According to GAM, the Se_P defect (site 2 of 2) in La4P3F (No. 65) (1 of 12 replaced) (remark: doubtful: it includes the strain energy of another functional's geometry) has a substitution energy E_sub of -0.9 eV.
At the HSE06 level, the GaGe2Sb (110) surface (No. 122) (6.3 Å thick film) shows a calculated electronic band gap of 0.0 eV.
According to r2SCAN, the Cs2Cu2SSe (010) surface (No. 38) (5.4 Å thick film) has an electron affinity of 0.5 eV.
At the BEEF-vdW level, the Te_Se defect in Cu2PSe4 (No. 121) (1 of 20 replaced) (remark: doubtful: it includes the strain energy of another functional's geometry) shows a substitution energy E_sub of 0.3 eV.
At the PBEsol level, the Mg4Pt2Ag (10-11) surface (No. 166) (11.5 Å thick film) shows an electron work function of 3.5 eV.
At the HSE03 level, TaNb6MoC4 (P3m1) shows an electronic DOS in a window of about ±0.4 eV centered on the Fermi energy of 0.319 states/eV per atom.
According to HISS, Fe substituting for Cu in infinite-layer SrCuO2 (P4/mmm) (1 in 8) has a total spin moment per cell of 3 Bohr magnetons and a largest atomic spin magnetic moment of 3.385 Bohr magnetons.
According to HSE06, a (100) slab of CaAu2Si2 (thickness ≈ 11 Å, Ag substituted for the outermost Au) has an electronic DOS in a window of about ±0.2 eV centered on the Fermi energy of 0.308 states/eV per atom.
At the PBEsol level, the ordered CdS0.6Se0.4 (010) surface (No. 8) (6.3 Å thick film) shows an electron affinity of 4.1 eV.
According to PBEsol, the ordered Mg0.2Cd0.8S (11-20) surface (No. 160) (4.1 Å thick film) has an E_vac − E_VBM of 6.1 eV.
According to r2SCAN, the Mg3HfAu4 (110) surface (No. 123) (4.6 Å thick film) has an electron work function of 3.9 eV.
At the PBEsol level, the neutral Sn_S defect (site 2 of 2) in Sn3PS4F3 (No. 146) (33-atom supercell, elemental reference states) shows an E_f of 1.8 eV.
According to HSE03, Ta8Nb5 (No. 2) has a calculated electronic band gap of 0.0 eV.
According to r2SCAN, LaAu2Ge2 (No. 139) has an a of 4.468 Å and a c-axis lattice parameter of 10.49 Å. Experiment gives it a = 4.422, c = 10.45 Å (ThCr2Si2-type tetragonal, 300 K, powder XRD).
According to PET-MAD-S 1.6+D3(BJ) (machine-learned potential), Al4Se3SCl4 (No. 156) has an elastic stiffness coefficient c44 of 6.41 GPa, a Γ-point frequency of the computational cell's topmost phonon branch of 579.1 cm^-1, an energy of mixing ΔE_mix (reference states: AlSCl and AlSeCl, both in space group P3m1) of 3.074 meV per atom and a Voigt-Reuss-Hill Poisson ratio ν_VRH of 0.270.
According to r2SCAN, the neutral Va_Rh defect (14-fold site) in Ru2Rh3CoAl6 (No. 139) (24 atoms/cell) has an electronic DOS in a window of about ±0.4 eV centered on the Fermi energy of 0.235 states/eV per atom.
At the PBEsol level, the Mn_W defect in hexagonal WC (No. 187) (1 of 18 replaced) shows a substitution energy E_sub of 1.1 eV.
According to r2SCAN, the I_Se defect in CdZn5SeTe5 (No. 156) (1 of 4 replaced) has an a of 4.328 Å, a c-axis lattice parameter of 21.52 Å, an average distance from the dopant site to its 4 nearest neighbors of 3.101 Å and a relative change in mean atomic volume of 1.528 %.
At the r2SCAN level, the In_Zn defect in Cu2ZnSiSe2Te2 (No. 5) (25% In substitution) shows an a of 12.72 Å, a b-axis lattice constant of 5.850 Å, a c-axis lattice parameter of 5.830 Å, an average distance from the dopant site to its 4 nearest neighbors of 2.788 Å and a relative change in mean atomic volume of 2.491 %.
According to SCAN+rVV10, YFe2GeP (No. 107) has an electronic DOS in a window of about ±0.4 eV centered on the Fermi energy of 0.589 states/eV per atom.
At the LDA level, AlInB2Sb3As (Cm) shows an electronic DOS in a window of about ±0.4 eV centered on the Fermi energy of 0.152 states/eV per atom.
According to BEEF-vdW, the (100) surface of In3N2P (Imm2) (5.6 Å film) has an electron affinity of 4.7 eV.
According to r2SCAN, Ca6NiRhCu2 (No. 6) has a ρ_calc of 3.512 g/cc, an average nearest-neighbour interatomic distance of 2.841 Å, an a of 7.806 Å, a b-axis lattice constant of 4.213 Å, a c-axis lattice parameter of 8.208 Å and a ∠(a, c) of the conventional cell of 112.1 degrees.
At the MACE-MPA-0 (machine-learned potential) level, Mg8LaAg4 (No. 139) shows a bulk modulus of 47 GPa.
According to PET-MAD-S 1.6 (machine-learned potential), MgCd2SSe2 (No. 44) (remark: without LO-TO splitting) has a highest phonon wavenumber at q = 0 (without LO–TO splitting) of 330 cm^-1.
According to HSE06, BeZn3SeTe3 (No. 8) has a V/N of 26 A^3/atom.
At the r2SCAN level, Sc6Fe3Zn3B2C (No. 12) shows a ρ_calc of 4.632 g/cc, an average nearest-neighbour interatomic distance of 2.248 Å, an a of 9.897 Å, a b-axis lattice constant of 6.558 Å, a c-axis lattice parameter of 7.529 Å and a ∠(a, c) of the conventional cell of 101.9 degrees.
At the r2SCAN level, the Ag_Mn defect in CsCl-type NiMn (1 of 16 replaced) shows an a of 2.923 Å, an average distance from the dopant site to its 8 nearest neighbors of 2.605 Å and a relative change in mean atomic volume of 0.394 %.
At the HSE06 level, MgSiO3 post-perovskite (No. 63) shows a calculated widest band gap in the vicinity of the Fermi level of 7.099 eV and a calculated energy of the lowest unoccupied state relative to the highest occupied state of 7.099 eV. Measurements on MgSiO3 (enstatite, Pbca) find a band gap of 8.8 eV (300 K, normal-incidence specular reflectance).
According to HSE06, the Bi_Sn defect in Au5Sn (No. 155) (1 of 4 replaced) has an electronic DOS in a window of about ±0.4 eV centered on the Fermi energy of 0.242 states/eV per atom.
According to LDA, the Ti2Se3 (10-11) surface (No. 167) (7.8 Å thick film) has an electron affinity of 4.8 eV.
At the r2SCAN level, La3Tl4Sn2 (No. 12) shows an a of 12.46 Å, a b-axis lattice constant of 4.789 Å, a c-axis lattice parameter of 9.493 Å, a ρ_calc of 8.834 g/cc, an average nearest-neighbour interatomic distance of 3.068 Å and a ∠(a, c) of the conventional cell of 102.4 degrees.